First-principles data

Mg2ZnO3 in Immm, -2.4% (010) biaxial strain
functional: PET-OMAD-S (machine-learned potential)
volume per atom: 9.2 Å3/atom

PbO (lead monoxide), free-standing 2D crystal, lattice fixed to that of SnO
functional: HSE06
EA: 1.62 eV

ordered In0.75Ga0.25Se in P3m1, +1% (0001) biaxial strain
functional: rev-vdW-DF2
energy difference ΔE with respect to the unstrained lattice: 1.315 meV per atom
⟨σ_∥⟩ (tension positive): 0.720 GPa

HfVS4 in P-4m2
functional: PBEsol
electronic density of states near the Fermi level (within about 0.2 eV): 0.532 states/eV per atom
spin polarisation near the Fermi level: 87.16 %
highest spin moment of any atom: 1.243 μ_B

Hf3S4Se2 in P-3m1, -1% (0001) biaxial strain
functional: rev-vdW-DF2
remark: without LO-TO splitting
ω_max(Γ): 330 cm^-1

HfPtS2Te2 in Pm, +1% (001) biaxial strain
functional: rev-vdW-DF2
energy difference ΔE with respect to the unstrained lattice: 0.905 meV per atom
⟨σ_∥⟩ (tension positive): 0.737 GPa

cubic perovskite barium ruthenium trioxide in Pm-3m
functional: r2SCAN
volume per atom: 13.0 Å3/atom
observed: BaRuO3 (R-3m): volume 13.78 Å³/atom (diffraction)

Sc2Se2Te, free-standing 2D crystal
functional: HSE06
theoretical E_g (direct): 2.312 eV